DFT results

[r²SCANh] BaAg₂SnS₄ (No. 23): atomic volume = 25.4 A^3/atom; vs experiment: volume = 24.78 Å³/atom (diffraction)
[HSEsol] LiMgVO₄ (No. 63): calculated smallest direct gap = 5.39 eV; vs experiment: band gap = 3.43 eV (powder, UV-Vis diffuse reflectance)
[r²SCAN0] RhAs₃ (No. 204): shear modulus of a randomly oriented polycrystal = 97.3 GPa, E_iso = 238 GPa, Poisson's ratio (polycrystalline average) = 0.224, stiffness matrix element C11 = 284 GPa, stiffness matrix element C12 = 73.4 GPa, stiffness matrix element C13 = 73.4 GPa
[r²SCANh] tetragonal Ni₃P: spin magnetic moment μS on the nickel atom = 0.00 μ_B
[r²SCAN+D4] skutterudite RhSb₃: shear modulus of a randomly oriented polycrystal = 60.9 GPa, E_iso = 152 GPa, Poisson's ratio (polycrystalline average) = 0.249, stiffness matrix element C11 = 200 GPa, stiffness matrix element C12 = 51.6 GPa, stiffness matrix element C13 = 51.6 GPa
[HSE06 with spin-orbit coupling] Pb₃BiV₃O₁₂ (No. 9), with r2SCAN cell and atomic positions: calculated energy gap = 3.38 eV
[r²SCAN0] Cr₂SiO₄ (No. 70): spin magnetic moment μS on the chromium atom = 3.06 μ_B
[LAK] Heusler Cu₂NiSn: heat of formation = 0.16 eV atom⁻¹; vs experiment: Cu2NiSn (alloy, Fm-3m): formation enthalpy = -56.39 kJ/mol (298 K, tin solution drop calorimetry)